Simulation summary

* trigonal Sr$_{3}$Pb$_{2}$Ti$_{6}$SnO$_{18}$ (P3m1, #156): r2SCAN, at 0 K, by one route spontaneous polarisation 62.9 μC/cm²
* orthorhombic FeB$_{4}$ (Pnnm, #58), double counting: fixed, bands: r2scan, kelvin: 600, wavelength: 5000: r2SCAN+DMFT at 600 K with a fixed double counting paramagnet's gap in DMFT's optics 0.0 eV, reflectance at 5000 nm by DMFT 86 %, absorption coefficient at 5000 nm by DMFT 27.6 per μm, weight of the conductivity under 0.5 eV by DMFT, as a share of the bands' 101 %, solar absorptance of a flat surface by DMFT 57 %, daylight transmittance of a metal's 10 nm film by DMFT 31 %; vs experiment: FeB4 (Pnnm): band gap = 0 eV (a metal, no gap)
* orthorhombic Cu$_{2}$SiTe$_{3}$ (Cmc2$_{1}$, #36), temperature: 600, bands: hse06, carriers: holes, doping: 19: phonons at Γ and the response to a field (r2SCAN+rVV10) static permittivity, as AMSET was given it 13.6, polar phonon's effective energy 30 meV
* tetragonal CuHg$_{2}$AlSe$_{4}$ (I-42m, #121): DFT-HSE06 net magnetic moment 0.00 μB/atom
* cinnabar-type HgSe (P3$_{1}$21, #152): r2SCAN+rVV10 density 8.89 g/cm³, energy above competing phases -157 meV/atom, cohesive energy 1.98 eV/atom; vs experiment: HgSe (F-43m): cohesive energy = 80 kcal/mol; HgSe (zincblende, F-43m): density = 8.2 g/cm³ (300 K)
* trigonal Bi$_{3}$SbAs$_{2}$ (P3m1, #156): DFT-r2SCAN net magnetic moment 0.00 μB/atom
* orthorhombic YTaIr$_{2}$Sb$_{2}$ (001) surface (Pmn2$_{1}$, #31): DFT-r2SCAN (remark: may be polar) surface energy 1.73 J/m2
* hexagonal ZrTcGe (P-62m, #189): DFT-PBEsol shear modulus 112 GPa, Young's modulus 284 GPa